First-principles data

| Crystal | Space group | measured | Method | Remark | V/N [Å³/atom] |
|---|---|---|---|---|---|
| tetragonal Hf3Ag2 | I4/mmm, #139 | - | DFT-HSE06 | - | 20.3 |
| rhombohedral Ba6Os2N6O | R-3, #148 | - | HISS | doubtful: the cell isn't fully relaxed | 21.5 |
| HfGa2Al3 | P-4m2 | - | DFT-HSE06 | - | 18.0 |
| Pd2InPb3 | Fmm2 | - | MACE-MPA-0 (machine-learned potential) | - | 23.5 |
| MgIn2SeSTe2 | P1 | - | DFT (LDA) | - | 29.2 |
| orthorhombic ordered Hf0.75Zr0.25TiAs | Amm2, #38 | - | DFT-r2SCAN | - | 17.3 |
| triclinic NbS2F2 | P-1, #2 | - | rVV10 | - | 17.0 |
| orthorhombic V4Cr3Ru | Pmmm, #47 | - | DFT-HSE06 | - | 12.2 |
| tetragonal SrPbO2 | P4/mmm, #123 | - | DFT-PBEsol | - | 17.1 |
| trigonal ZnGeTe | P3m1, #156 | - | DFT (LDA) | - | 21.5 |
| tetragonal In2AlN3 | I-4m2, #119 | - | DFT-PBEsol | - | 13.6 |
| CsRb3Ni2Bi4 | Amm2 | - | DFT-PBEsol | - | 35.4 |
| hexagonal TiAl2 | P6_3/mmc, #194 | TiAl2 (Cmmm): volume 16.09 Å³/atom (diffraction) | DFT-r2SCAN | - | 15.8 |
| monoclinic CdZn2SSe2 | Cm, #8 | - | Stillinger-Weber (force field) | - | 23.5 |
| tetragonal BaIrPtGa2 | P4/nmm, #129 | - | PET-OMat-S (machine-learned potential) | - | 21.3 |
| tetragonal Ta3VW2 | P4/mmm, #123 | - | PET-OMat-S (machine-learned potential) | - | 16.7 |
| Y16Sc3Al5O36 | P1 | - | DFT-PBEsol | - | 13.8 |
| tetragonal Ba4PBiO | I4mm, #107 | - | DFT-PBEsol | - | 33.8 |
| Ba2PbNb2O8 | R-3m | - | DFT-r2SCAN | - | 17.1 |
| WSe3O12 | R-3 | - | SevenNet-l3i5 (machine-learned potential) | - | 10.6 |
| rhombohedral Sc2BiTe | R-3m, #166 | - | PET-MAD-S 1.6 (machine-learned potential) | - | 26.3 |
| orthorhombic KLiO | Cmce, #64 | - | DFT-PBEsol | - | 14.5 |
| tetragonal FeNi5 | P4/mmm, #123 | - | DFT-PBEsol | - | 10.5 |
| rhombohedral ordered Cd0.4Zn0.6Se | R3m, #160 | - | Stillinger-Weber (force field) | - | 24.6 |